Simulation summary

Nb2CuAl [Pmmm, no. 47], (001) biaxial strain, ε = -1% by PBEsol → volume 15.3 Å³ per atom
Pd3Cu3Sn2 [R-3m, no. 166], in the Ni3Cu3Sn2 lattice by PBEsol → DOS within ~0.2 eV of E_F 0.320 states/eV per atom
CaCdO2 [P4/mmm, no. 123] by LDA → calculated band gap 0.49 eV [experimental value: Cd0.5Ca0.5O (alloy, Fm-3m): optical gap = 2.83 eV]
YInAl2N4 [Pmmm, no. 47] by MACE-MPA-0 (machine-learned potential) → enthalpy of formation -0.67 eV/atom
ditungsten carbide [Pbcn, no. 60], +0.8% uniaxial deformation along [001] by PET-OMat-S (machine-learned potential) (remark: without LO-TO splitting) → highest phonon wavenumber at q = 0 (without LO–TO splitting) 707 cm-1
InGaSe2 [R3m, no. 160] by PBE+D3(BJ) → enthalpy of formation -0.49 eV/atom
GdGaAl2O6 [Cm] by PBEsol → maximum local spin moment 6.768 μ_B
Zn2Sn2GeO8 [C2/m] by PBE0@PBE → calculated band gap 3.71 eV